Q: What does DFT-PBEsol give for MoPt3Zn2 (P4/mmm)?
A: The V/N is 14.3 Å3/atom.

Q: What does DFT-HSE06 give for Ti2NiAu (P4mm)?
A: The V/N is 15.0 Å3/atom.

Q: What does DFT (LDA) give for rocksalt AlN?
A: The V/N is 8.1 Å3/atom.
In experiments on AlN (P63mc), the volume is 10.43 Å³/atom (diffraction).

Task: estimate the DFT (LDA) result for SnGe3Si8 (P3m1).
Answer: V/N 21.6 Å3/atom

Q: What does DFT-PBEsol give for W2IrPt (Cmmm)?
A: The V/N is 14.9 Å3/atom.

Task: estimate the DFT-r2SCAN result for CsCl-type KH (Pm-3m) (+2.4% biaxial strain in the (001) plane) (remark: doubtful).
Answer: V/N 20.1 Å3/atom
As measured, unstrained KH (Fm-3m) has a volume of 23.15 Å³/atom (diffraction).

Q: What does DFT-r2SCAN give for Au6In (P4/mmm)?
A: The V/N is 19.4 Å3/atom.

Q: What does DFT-r2SCAN give for PbSnO3 (Cmcm)?
A: The V/N is 14.1 Å3/atom.
Experiment gives PbSnO3 (Fd-3m) a volume of 15.39 Å³/atom (diffraction).

Task: estimate the DFT-r2SCAN result for hexagonal InGaO3 (P63/mmc).
Answer: V/N 11.5 Å3/atom
In the lab, it shows a volume of 11.42 Å³/atom (diffraction).

Q: What does SOGGA give for zinc-blende ZnSe (F-43m) (-3% uniaxial strain along [001])?
A: The V/N is 22.0 Å3/atom.
Experiment gives unstrained ZnSe (F-43m) a volume of 22.55 Å³/atom (diffraction).

Task: estimate the DFT-r2SCAN result for YSc6AlN8 (Cmmm).
Answer: V/N 11.4 Å3/atom

Task: estimate the DFT-r2SCAN result for RhPdZnAl (P4mm) (at 6 GPa).
Answer: V/N 13.2 Å3/atom

Task: estimate the DFT-r2SCAN result for MgZr2Pd3 (P4/mmm).
Answer: V/N 17.8 Å3/atom

Q: What does DFT-HSE06 give for Ba2Pb2SbSe2Br (I4/mmm)?
A: The V/N is 36.0 Å3/atom.

Q: What does mBEEF give for CdHg3Se4 (Pm-3m)?
A: The V/N is 23.6 Å3/atom.

Q: What does PBE0 give for BaSrHgP2 (Cmc2_1)?
A: The V/N is 28.4 Å3/atom.

Task: estimate the DFT-r2SCAN result for Be2Sn2P3Bi (C2).
Answer: V/N 22.2 Å3/atom

Q: What does DFT-HSE06 give for Cr2Ni3Pt3 (Fmmm) (remark: doubtful: the cell isn't fully relaxed)?
A: The V/N is 13.9 Å3/atom.

Q: What does DFT-r2SCAN give for CdZn4Se3Te2 (R3m)?
A: The V/N is 26.2 Å3/atom.

Task: estimate the DFT-r2SCAN result for YTiPtPd (F-43m).
Answer: V/N 18.5 Å3/atom

Q: What does r2SCAN+rVV10 give for Ba2Cu3AgO4 (C2/m) (at 4.5 GPa)?
A: The V/N is 15.8 Å3/atom.

Task: estimate the WC result for NbRh3 (Pm-3m).
Answer: V/N 14.4 Å3/atom
Measurements on it find a volume of 14.43 Å³/atom (diffraction).

Task: estimate the DFT (LDA) result for Rb2SBr4 (I4/mmm).
Answer: V/N 33.9 Å3/atom

Q: What does DFT-PBEsol give for Sc3In2Sn (P4/mmm)?
A: The V/N is 21.7 Å3/atom.